First-principles data

SCAN+rVV10 predicts that the cesium tantalum fluoride Cs₂TaF₄ (Fmmm) has a density of states within about 0.4 eV of the Fermi level of 0.742 states/eV per atom.
DFT-r2SCAN gives the cesium rubidium silver antimonide CsRbAgSb (Ama2) a lattice constant a of 6.719 Å, a lattice constant b of 8.488 Å, a lattice constant c of 11.35 Å, a density of 4.597 g/cm³, a mean distance to the nearest neighbour of 3.256 Å and a shortest distance from Ag to its first shell of neighbours of 2.698 Å.
DFT-HSE06 gives CrHfSi₂C₄ (P3m1) a formation energy of 0.1 eV/atom.
r²SCAN+SOC gives the titanium silver boride Ti₂AgB₂ (Cmmm) a density of states within about 0.2 eV of the Fermi level of 0.471 states/eV per atom.
PET-OMAD-S (machine-learned potential) gives CuAu-ordered copper indium selenide a shear modulus (Hill average) of 20.52 GPa, a Young's modulus (Hill average) of 55.28 GPa, an elastic constant C11 of 97.01 GPa, an elastic constant C12 of 33.36 GPa, an elastic constant C13 of 52.03 GPa and an elastic constant C33 of 74.18 GPa. When CuInSe2 (I-42d) is measured, the shear modulus is 21.81 GPa (polycrystal, 295 K, from pulse-echo speeds of sound). When CuInSe2 (chalcopyrite, I-42d) is measured, the Young's modulus is 68.8 GPa (ultrasound).
TPSS gives the La-Al compound LaAl₄ (I4/mmm) a density of states within about 0.2 eV of the Fermi level of 0.482 states/eV per atom.
DFT-PBEsol gives Li2SiS3 (Cmc21) (at 6 GPa) a lowest optical phonon at the zone centre (negative if imaginary) of 73.98 cm⁻¹, a mean electronic relative permittivity of 4.814 and a long-wavelength refractive index (mean over directions) of 2.194.
DFT-PBEsol predicts that the tantalum niobium nitride Ta₃NbN₂ (P3m1) has a resistivity at 300 K of 15 μΩ cm.
PBEsol+DMFT predicts that TiAl2 (P2/m) has a largest lasting moment of a d shell in the paramagnet of 0.179 μB, a largest instantaneous moment of a d shell of 1.648 μB and a mass enhancement of the quasiparticles of 1.178.
DFT-HSE06 gives Zn₂CdMgSe₂S₂ (C2) (-0.75% biaxial strain in the (001) plane) a calculated band gap of 2.7 eV.
PET-OMat-S (machine-learned potential) gives the strontium calcium ruthenium phosphide SrCa₃Ru₄P₄ (I4mm) a volume of 22 Å³/atom.
DFT-r2SCAN predicts that TiV4W (F-43m) (+2% biaxial strain in the (001) plane) has a density of states within about 0.2 eV of the Fermi level of 1.427 states/eV per atom, an energy relative to the unstrained cell of 5.781 meV/atom and a mean in-plane stress, positive in tension of 3.637 GPa.
PET-MAD-S 1.6 (machine-learned potential) predicts that HfTiRuZn (I4/mmm) has a bulk modulus of 138 GPa.
DFT-r2SCAN predicts that the barium lead sulfide BaPbS₂ (Pm) (on the lattice of BaSnS2) has a calculated smallest direct gap of 1.678 eV.
DFT-PBEsol predicts that the Hf-Nb-Mo compound Hf₂Nb₃Mo (Cmmm) has a volume of 18 Å³/atom.
optPBE-vdW gives magnesium molybdate (Cmcm) a volume of 13 Å³/atom. Experiment gives MgMoO4 (C2/m) a volume of 13.23 Å³/atom (293 K, diffraction).